Au5Sb (R32, #155) by PBEsol → a 5.212 Å, cell parameter along the c axis 13.88 Å
inverse spinel iron(II,III) oxide, cobalt-on-iron substitution (CoFe) (4-fold site), 1 in 12 by PBEsol → a 8.244 Å, mean dopant-site bond length (CN = 4) 1.848 Å, relative change in volume per atom -0.826 %
SiGe (Pmm2, #25) by PBE → a 3.970 Å, lattice constant b 7.930 Å, cell parameter along the c axis 5.613 Å
CdCuGe (Ima2) by PBEsol → a 5.060 Å, lattice constant b 6.315 Å, cell parameter along the c axis 6.199 Å, ρ_calc 8.336 g cm⁻³, nearest-neighbor distance averaged over all atoms 2.615 Å, closest atom–atom distance 2.530 Å
ZrTa4C5 (R-3m, #166), nitrogen-on-carbon substitution (NC) (site 2 of 3), 1 in 20 by r2SCAN → a 3.185 Å, cell parameter along the c axis 38.99 Å, mean dopant-site bond length (CN = 6) 2.295 Å, relative change in volume per atom -0.276 %
2H-tungsten diselenide, phosphorus-on-selenium substitution (PSe), 1 in 16 by PBE+D3(BJ) → a 3.281 Å, cell parameter along the c axis 12.58 Å, mean dopant-site bond length (CN = 3) 2.412 Å, relative change in volume per atom -1.296 %
LaCoAl4 (Pmma, #51) by PBEsol → a 7.623 Å, lattice constant b 4.025 Å, cell parameter along the c axis 6.924 Å, ρ_calc 4.780 g cm⁻³, nearest-neighbor distance averaged over all atoms 2.534 Å, closest atom–atom distance 2.292 Å; vs lab value: a = 7.701, b = 4.082, c = 7.023 Å (diffraction, on the paper's own axes), density = 4.61 g/cm³ (orthorhombic)
InGaTe2 (R-3m, #166), germanium-on-gallium substitution (GeGa), 1 in 7 by r2SCAN → a 4.310 Å, cell parameter along the c axis 20.83 Å, mean dopant-site bond length (CN = 6) 2.995 Å, relative change in volume per atom 0.411 %
WSiC2 (P3m1, #156) by PBE → a 3.116 Å, cell parameter along the c axis 11.14 Å
ScTaC2 (R-3m, #166), tungsten-on-tantalum substitution (WTa), 1 in 7 by PBEsol → a 3.163 Å, cell parameter along the c axis 15.77 Å, mean dopant-site bond length (CN = 6) 2.179 Å, relative change in volume per atom -0.740 %
YCo2Ge2 (I4/mmm, #139) by PBEsol → a 3.907 Å, cell parameter along the c axis 10.03 Å, ρ_calc 7.635 g cm⁻³, nearest-neighbor distance averaged over all atoms 2.455 Å, closest atom–atom distance 2.308 Å; vs lab value: a = 3.97, c = 10.06 Å (ThCr2Si2-type tetragonal, 300 K, powder x-ray diffraction)
SnGeS2TeSe, ultrathin sheet by PBEsol → a 3.574 Å, lattice constant b 6.412 Å, nearest-neighbor distance averaged over all atoms 2.555 Å, distance between the outermost atomic planes 3.364 Å, mean nearest-neighbour (NN) distance of selenium for a coordination number of 3 2.594 Å, mean nearest-neighbour (NN) distance of tellurium for a coordination number of 3 2.873 Å
InAl3Sb4 (Amm2, #38) by PBEsol → a 4.426 Å, lattice constant b 8.846 Å, cell parameter along the c axis 12.49 Å
KAgGeF6 (F-43m), In substituting for Ge, 1 in 4 by PBE → a 8.596 Å, mean dopant-site bond length (CN = 6) 2.096 Å, relative change in volume per atom 0.487 %
Mo2GeSi3 (Amm2, #38) by PBEsol → a 4.554 Å, lattice constant b 4.557 Å, cell parameter along the c axis 7.918 Å, ρ_calc 7.051 g cm⁻³, nearest-neighbor distance averaged over all atoms 2.601 Å, closest atom–atom distance 2.582 Å
CuPt-ordered InGaSb2 by PBEsol → a 4.467 Å, cell parameter along the c axis 21.94 Å, ρ_calc 5.623 g cm⁻³, nearest-neighbor distance averaged over all atoms 2.695 Å, closest atom–atom distance 2.647 Å
MgPb2 (P-6m2), Au substituting for Mg, 12.5% Au by PBEsol → a 3.455 Å, cell parameter along the c axis 15.78 Å, mean dopant-site bond length (CN = 12) 3.355 Å, relative change in volume per atom -0.667 %
CuAl2-type diiron boride by PBEsol → a 4.990 Å, cell parameter along the c axis 4.169 Å, ρ_calc 7.837 g cm⁻³, nearest-neighbor distance averaged over all atoms 2.117 Å, closest atom–atom distance 2.085 Å; vs lab value: a = 5.109, c = 4.248 Å (CuAl2 type), density = 7.38 g/cm³ (tetragonal)
FeCoPd2 (Pmmm), Mn substituting for Fe, 1 in 8 by PBE → a 2.695 Å, lattice constant b 3.765 Å, cell parameter along the c axis 5.397 Å, mean dopant-site bond length (CN = 12) 2.715 Å, relative change in volume per atom 0.396 %
titanium disilicide (TiSi2) (C2/c, #15), aluminum-on-silicon substitution (AlSi) (12-fold site), 1 in 20 by PBEsol → a 3.524 Å, lattice constant b 13.31 Å, cell parameter along the c axis 3.573 Å, mean dopant-site bond length (CN = 12) 2.745 Å, relative change in volume per atom 0.527 %
Ti4CN3 (Pm-3m, #221), oxygen-on-carbon substitution (OC), 1 in 4 by PBEsol → a 4.226 Å, mean dopant-site bond length (CN = 6) 2.191 Å, relative change in volume per atom -0.057 %
RbAu3Se2 (P-3m1, #164) by PBEsol → a 6.047 Å; vs lab value: a = 6.112, c = 5.224 Å (diffraction)
InGaPAs (P3m1, #156), tin-on-arsenic substitution (SnAs) (next to 3 Ga and 1 In), 12.5% Sn by PBEsol → a 4.072 Å, cell parameter along the c axis 13.56 Å, mean dopant-site bond length (CN = 4) 2.619 Å, relative change in volume per atom 1.239 %
Mg2Cd2ZnHgTe6 (C2, #5), indium-on-cadmium substitution (InCd) (site 1 of 2), 1 in 6 by r2SCAN → a 6.489 Å, lattice constant b 19.29 Å, cell parameter along the c axis 6.500 Å, mean dopant-site bond length (CN = 4) 2.877 Å, relative change in volume per atom 0.957 %
Si3GeO8 (Cmmm), Bi substituting for Si (site 2 of 2), 1 in 6 by r2SCAN → a 6.046 Å, lattice constant b 7.382 Å, cell parameter along the c axis 5.379 Å, mean dopant-site bond length (CN = 6) 2.283 Å, relative change in volume per atom 22.48 %
CdO (Cmc21), In substituting for Cd, under +1% of biaxial strain in the (11-20) plane, 12.5% In by PBEsol → a 3.585 Å, lattice constant b 6.364 Å, cell parameter along the c axis 5.742 Å, mean dopant-site bond length (CN = 4) 2.101 Å, relative change in volume per atom -0.032 %
Hg2STe (R3m, #160), indium-on-mercury substitution (InHg) (next to 1 S and 3 Te), 1 in 14 by PBEsol → a 4.404 Å, cell parameter along the c axis 21.53 Å, mean dopant-site bond length (CN = 4) 2.705 Å, relative change in volume per atom 0.755 %
tungsten disilicide (WSi2), slab model of the (001) surface, about 8 Å thick by PBEsol → a 3.202 Å, nearest-neighbor distance averaged over all atoms 2.547 Å, distance between the outermost atomic planes 6.354 Å
InGaBi2 (R3m, #160), selenium-on-bismuth substitution (SeBi) (next to 3 Ga and 1 In), 25% Se by LDA → a 4.570 Å, cell parameter along the c axis 21.56 Å, mean dopant-site bond length (CN = 4) 2.671 Å, relative change in volume per atom -3.755 %
NbP (I41md) by PBE → a 3.344 Å, cell parameter along the c axis 11.46 Å, ρ_calc 6.422 g cm⁻³, nearest-neighbor distance averaged over all atoms 2.544 Å, closest atom–atom distance 2.544 Å; vs lab value: a = 3.325, c = 11.38 Å (NbP type, room-temperature phase), density = 6.5 g/cm³ (tetragonal, 298 K)
WMo3S7Se (P3m1, #156) by PBE+D3(BJ) → a 3.165 Å, cell parameter along the c axis 24.37 Å
Si3Se2O4 (C2, #5) by PBE → a 5.296 Å, lattice constant b 10.44 Å, cell parameter along the c axis 5.921 Å